Calculated properties

With MACE-MPA-0 (machine-learned potential), we obtain for Hf2RuC in P63/mmc a shear modulus (Hill average) of 73.74 GPa, a Young's modulus (Hill average) of 192.5 GPa, an elastic constant C11 of 271.0 GPa, an elastic constant C12 of 100.5 GPa, an elastic constant C13 of 99.53 GPa and an elastic constant C33 of 349.4 GPa.
With PET-OMAD-S (machine-learned potential), we obtain for SrAlSiH in P3m1, #156 a shear modulus (Hill average) of 40.44 GPa, a Young's modulus (Hill average) of 96.40 GPa, an elastic constant C11 of 137.6 GPa, an elastic constant C12 of 41.11 GPa, an elastic constant C13 of 24.46 GPa and an elastic constant C33 of 59.20 GPa.
Calculations on BaSrCd4As4 in C2/m, #12 with PBEsol yield a shear modulus (Hill average) of 28.60 GPa, a Young's modulus (Hill average) of 72.59 GPa, a highest zone-centre vibration of the computed cell of 179.1 cm⁻¹, an energy of mixing from BaCd2As2 and SrCd2As2 in the P-3m1 structure of 4.271 meV/atom, a Poisson's ratio (Hill average) of 0.269 and a longitudinal speed of sound in a polycrystal of 3.813 km/s.
With MACE-MPA-0 (machine-learned potential), we obtain for NbWMoNi in F-43m, #216 a shear modulus (Hill average) of 42.32 GPa, a Young's modulus (Hill average) of 119.7 GPa, an elastic constant C11 of 252.3 GPa, an elastic constant C12 of 223.4 GPa, an elastic constant C44 of 83.68 GPa and a Poisson's ratio (Hill average) of 0.414.
With PET-OMAD-S (machine-learned potential), we obtain for ZrMoC2 in P-6m2, #187 a shear modulus (Hill average) of 150.9 GPa, a Young's modulus (Hill average) of 381.8 GPa, an elastic constant C11 of 477.2 GPa, an elastic constant C12 of 150.1 GPa, an elastic constant C13 of 165.1 GPa and an elastic constant C33 of 524.6 GPa.
With PET-OMAD-S (machine-learned potential), we obtain for cubic trivanadium silicide a shear modulus (Hill average) of 86.02 GPa, a Young's modulus (Hill average) of 224.0 GPa, an elastic constant C11 of 315.1 GPa, an elastic constant C12 of 125.2 GPa, an elastic constant C44 of 80.56 GPa and a Poisson's ratio (Hill average) of 0.302. In experiments on it, the Young's modulus is 213 GPa (ultrasonic), the C11 is 287.3 GPa (A15, single crystal, 298 K), the C12 is 151 GPa (A15, single crystal, 77 K), the C44 is 76.6 GPa (4.2 K) and the Poisson's ratio is 0.298.
With rev-vdW-DF2, we obtain for graphite (carbon) in P6_3/mmc, #194 a shear modulus (Hill average) of 116.5 GPa, a Young's modulus (Hill average) of 281.2 GPa, an elastic constant C11 of 1060 GPa, an elastic constant C12 of 189.4 GPa, an elastic constant C13 of -4.13 GPa and an elastic constant C33 of 42.23 GPa. As measured, it has a shear modulus of 9.7 GPa (graphite, polycrystal, 298 K, isotropic graphite, extrapolated to zero porosity), a Young's modulus of 979 GPa (graphite, single crystal, 298 K, whisker, along whisker axis), a C11 of 1060 GPa (graphite, 298 K, highly ordered pyrolytic graphite, in air), a C12 of 180 GPa (graphite, single crystal, 293 K), a C13 of 15 GPa (graphite, velocity of sound) and a C33 of 36.5 GPa (graphite, 298 K, highly ordered pyrolytic graphite, in air).
Calculations on NbIr3 in Pm-3m, #221 with PET-MAD-S 1.6 (machine-learned potential) yield a shear modulus (Hill average) of 199.0 GPa, a Young's modulus (Hill average) of 479.1 GPa, an elastic constant C11 of 474.7 GPa, an elastic constant C12 of 167.2 GPa, an elastic constant C44 of 236.4 GPa and a Poisson's ratio (Hill average) of 0.204.
With PET-MAD-S 1.6 (machine-learned potential), we obtain for PdCuSnSb in P3m1, #156 a shear modulus (Hill average) of 31.45 GPa, a Young's modulus (Hill average) of 84.29 GPa, an elastic constant C11 of 120.1 GPa, an elastic constant C12 of 76.95 GPa, an elastic constant C13 of 62.30 GPa and an elastic constant C33 of 148.1 GPa.
Calculations on gallium(III) arsenide (GaAs) with PET-OMAD-S (machine-learned potential) yield a shear modulus (Hill average) of 37.52 GPa, a Young's modulus (Hill average) of 94.09 GPa, an elastic constant C11 of 97.15 GPa, an elastic constant C12 of 46.95 GPa, an elastic constant C44 of 49.13 GPa and a Poisson's ratio (Hill average) of 0.254. As measured, it has a shear modulus of 46.6 GPa, a Young's modulus of 116 GPa, a C11 of 118.8 GPa (single crystal, 293 K, ultrasonic), a C12 of 53.8 GPa (cubic, single crystal), a C44 of 59.5 GPa (298 K) and a Poisson's ratio of 0.25.
With EAM (force field), we obtain for fcc titanium a shear modulus (Hill average) of 34.19 GPa, a Young's modulus (Hill average) of 91.99 GPa, an elastic constant C11 of 120.5 GPa, an elastic constant C12 of 88.34 GPa, an elastic constant C44 of 56.32 GPa and a Poisson's ratio (Hill average) of 0.345. As measured, Ti (hcp) has a Young's modulus of 116 GPa (average). As measured, Ti (α (hcp), P63/mmc) has a shear modulus of 45.6 GPa (293 K). As measured, Ti (α hcp, P63/mmc) has a Poisson's ratio of 0.32.
With PET-OMat-S (machine-learned potential), we obtain for HfZr2N3 in P-3m1, #164 a shear modulus (Hill average) of 131.8 GPa, a Young's modulus (Hill average) of 334.2 GPa, an elastic constant C11 of 407.5 GPa, an elastic constant C12 of 143.9 GPa, an elastic constant C13 of 172.0 GPa and an elastic constant C33 of 372.3 GPa.
Calculations on NbWRhAl in P4mm, #99 with PET-OMat-S (machine-learned potential) yield a shear modulus (Hill average) of 16.17 GPa, a Young's modulus (Hill average) of 47.17 GPa, an elastic constant C11 of 202.9 GPa, an elastic constant C12 of 194.9 GPa, an elastic constant C13 of 157.0 GPa and an elastic constant C33 of 289.9 GPa.
With bond-order (force field), we obtain for hexagonal cadmium telluride a shear modulus (Hill average) of 15.79 GPa, a Young's modulus (Hill average) of 41.48 GPa, an elastic constant C11 of 59.35 GPa, an elastic constant C12 of 27.77 GPa, an elastic constant C13 of 23.81 GPa and an elastic constant C33 of 63.63 GPa. Experiment gives CdTe (F-43m) a shear modulus of 14.2 GPa. Experiment gives CdTe (zincblende, F-43m) a Young's modulus of 37 GPa.
With PET-OMAD-S (machine-learned potential), we obtain for rock-salt LiCl in Fm-3m a shear modulus (Hill average) of 23.37 GPa, a Young's modulus (Hill average) of 57.05 GPa, an elastic constant C11 of 62.24 GPa, an elastic constant C12 of 19.95 GPa, an elastic constant C44 of 24.98 GPa and a highest zone-centre vibration of the computed cell of 238.7 cm⁻¹. When it is measured, the shear modulus is 19.23 GPa (rock salt, 295 K, Hill average of measured single-crystal constants, ultrasonic pulse), the Young's modulus is 47.97 GPa (NaCl structure, polycrystal, 298 K, Voigt-Reuss-Hill average of single-crystal constants, from single-crystal elastic constants), the C11 is 49.4 GPa (rock-salt, single crystal, 298 K), the C12 is 23.1 GPa (single crystal, 300 K) and the C44 is 24.95 GPa (single crystal, 300 K).
With rev-vdW-DF2, we obtain for AlBN2 in Pm, #6 (sheared by +5.4% between the [010] and [100] axes) a shear modulus (Hill average) of 75.95 GPa, a Young's modulus (Hill average) of 192.4 GPa, an energy relative to the unstrained cell of 2.593 meV/atom, a shear stress of 1.610 GPa and a Poisson's ratio (Hill average) of 0.267.